According to r²SCAN+rVV10, SnSi6C in Pm ((100)-plane biaxial strain: -2.25%) has a volume of 17.8 Å³ per atom.
According to rMS-RPBEl, CdAu2Sn in Pm has a calculated band gap of 0.00 eV.
According to M05, Mg2PbS3 in P-3m1 (-1% biaxial strain in the (0001) plane) has a calculated band gap of 2.38 eV.
According to SevenNet-0 (machine-learned potential), Ir3Zn in Pmmm has a volume of 14.5 Å³ per atom.
At the rev-vdW-DF2 level, Cs2RbAlCl6 in Fm-3m shows a volume of 31.7 Å³ per atom.
At the DFT (PBEsol) level, Ba3SSe2 in C2/c (remark: without LO-TO splitting) shows a top optical phonon of 183 cm⁻¹.
According to DFT (PBEsol), MnPd5 in P-62m (applied [1-100]–[11-20] shear of +4.5%) (remark: not the ground state) has a lowest optical phonon at the zone centre (negative if imaginary) of 97.25 cm⁻¹.
According to HISS, TaRuNiCu in Pmmm ((001)-plane biaxial strain: -0.8%) has a volume of 12.9 Å³ per atom.
At the DFT (r2SCAN) level, Nb6Pt3CuNi2 in C2/m shows a mean distance from Ni to its 12 nearest neighbours of 2.782 Å and a mean distance from Cu to its 12 nearest neighbours of 2.793 Å.
At the PET-MAD-S 1.6 (machine-learned potential) level, Zn4Se3Te in Cm shows a volume of 24.2 Å³ per atom.
According to CAM-B3LYP+SOC, RbBrF2 in P63/mmc has a calculated band gap of 7.63 eV.
According to DFT (r2SCAN), BeInAlSe4 in I-4 has a lattice constant a of 5.629 Å, a lattice constant c of 10.72 Å, a density of 4.562 g/cm³, a mean distance to the nearest neighbour of 2.326 Å and a mean distance from Se to its 3 nearest neighbours of 2.420 Å.
At the MS-PBEl level, CoPS (cobalt phosphosulfide) in Pmn21 (-1% [100] uniaxial strain) shows a volume of 13.4 Å³ per atom.
At the DFT (PBEsol) level, LaZrBi in P4/nmm shows a volume of 28.4 Å³ per atom.
According to hybrid DFT (HSE06), InGa3As3N in Pm (+1.2% [001] uniaxial strain) has a volume of 20.9 Å³ per atom.
According to HSE06+D3, AgBO2 (silver metaborate) in C2/c (remark: without LO-TO splitting) has a top optical phonon of 1271 cm⁻¹.
According to hybrid DFT (HSE06), CsCl-type YIn has a volume of 26.5 Å³ per atom. When it is measured, the volume is 27.65 Å³/atom (diffraction).
According to DFT (r2SCAN), CrMoPd8 in P4/m (remark: not the ground state) has a density of states within about 0.2 eV of the Fermi level of 0.795 states/eV per atom, a spin polarisation near the Fermi level of 16.30 % and a largest spin moment on one atom of 3.462 μB.
At the HISS+SOC level, Ge5SSeTe3 in Cm (+2% biaxial (001) strain at constant perpendicular cell length) shows a calculated band gap of 0.63 eV.
According to hybrid DFT (HSE06), GeSi2 in P-3m1 ((0001)-plane biaxial strain: +1%) has a calculated smallest direct gap of 1.679 eV.
According to DFT (r2SCAN), Ag2CdGeSe4 in I-4 has a calculated smallest direct gap of 0.577 eV.
According to rVV10, NiFeSe2 in P-4m2 (remark: not the ground state) has a lowest optical phonon at the zone centre (negative if imaginary) of 114.3 cm⁻¹.
At the hybrid DFT (HSE06) level, monoclinic yttria shows a lattice constant a of 13.94 Å, a lattice constant b of 3.480 Å, a lattice constant c of 8.593 Å, a density of 5.487 g/cm³, a mean distance to the nearest neighbour of 2.228 Å and a β of the conventional cell of 100.3 °. When it is measured, a = 13.892, b = 3.494, c = 8.614 Å (synchrotron powder XRD, on the paper's own axes) and the density is 5.43 g/cm³ (monoclinic).
At the HISS level, Co2HfSi2 in I4/mmm ((110)-plane biaxial strain: +1%) shows a volume of 13.0 Å³ per atom.
According to PET-OMat-S (machine-learned potential), Cu2SiS3 in Imm2 has a lowest optical phonon at the zone centre (negative if imaginary) of 73.62 cm⁻¹.
At the DFT (r2SCAN) level, Cs2PbF6 in P-3m1 (pressurized to 3 GPa) shows a static permittivity of 5.8.
According to PET-OMat-S (machine-learned potential), TiV2CN2 in P3m1 (keeping the TiW2CN2 lattice) has a lowest optical phonon at the zone centre (negative if imaginary) of 129.2 cm⁻¹.
According to DFT (PBEsol), CsScSe2 in R3m has a mean electron mass of 0.59 electron masses.
At the r²SCAN+rVV10 level, Sn4Te4SeS in P2/m shows a volume of 29.2 Å³ per atom.
At the optB88-vdW level, Cu3SbS4 in P-43m shows a density of states within about 0.2 eV of the Fermi level of 0.391 states/eV per atom.
At the DFT (r2SCAN) level, PdCu2 in C2/m (remark: without LO-TO splitting) shows a top optical phonon of 243 cm⁻¹.
According to DFT (PBEsol), BaMgTl3 in I-4m2 has a density of states within about 0.2 eV of the Fermi level of 0.394 states/eV per atom, a shear modulus (Hill average) of 13.99 GPa, a Young's modulus (Hill average) of 36.88 GPa, an elastic constant C11 of 49.98 GPa, an elastic constant C12 of 20.22 GPa and an elastic constant C13 of 27.73 GPa.